wolframite-type zinc tungsten oxide by r²SCAN+rVV10 (remark: without LO-TO splitting) → highest Γ-point phonon frequency 906 1/cm; vs experiment: highest zone-centre phonon = 906.9 cm⁻¹ (Raman scattering)
Cs2NaGaF6 (cesium sodium gallium fluoride) (space group Fm-3m, #225) by r²SCAN (remark: without LO-TO splitting) → highest Γ-point phonon frequency 495 1/cm
ZnSc2S4 thiospinel by r²SCAN+rVV10 (remark: without LO-TO splitting) → highest Γ-point phonon frequency 386 1/cm
NaZnP (space group P4/nmm) by HSE (remark: without LO-TO splitting) → highest Γ-point phonon frequency 299 1/cm
Be(N3)Br (space group C2/m, #12) by r²SCAN+rVV10 (remark: without LO-TO splitting) → highest Γ-point phonon frequency 2360 1/cm
RbLiPb2Te3 (rubidium lithium lead telluride) (space group P-6m2, #187) by r²SCAN+rVV10 (remark: without LO-TO splitting) → highest Γ-point phonon frequency 355 1/cm
spinel beryllium phosphorus nitride by r²SCAN (remark: without LO-TO splitting) → highest Γ-point phonon frequency 977 1/cm
RbSbB6O12 (space group R-3, #148) by r²SCAN+rVV10 (remark: without LO-TO splitting) → highest Γ-point phonon frequency 1513 1/cm
Na2LiAlF6 (space group R-3) by r²SCAN (remark: without LO-TO splitting) → highest Γ-point phonon frequency 604 1/cm
LaBi3S6 (space group P21/c) by r²SCAN+rVV10 (remark: without LO-TO splitting) → highest Γ-point phonon frequency 305 1/cm
Y4O5Cl2 (space group R-3m, #166) by r²SCAN+D4 (remark: without LO-TO splitting) → highest Γ-point phonon frequency 572 1/cm
TlScTe2 (space group I4/mcm) by r²SCAN+rVV10 (remark: without LO-TO splitting) → highest Γ-point phonon frequency 278 1/cm